[PBE] alpha-cobalt [P63/mmc]: DOS within ~0.2 eV of E_F = 0.856 states/eV per atom, spin polarization ratio near the Fermi energy = -63.62 %, maximum site-projected spin moment = 1.593 Bohr magnetons; vs experimental value: ordered moment = 1.71 μB (powder, for Co)
[PBE] W2Mo [C2/m], (110) surface, 9.0 Å film: DOS within ~0.2 eV of E_F = 0.820 states/eV per atom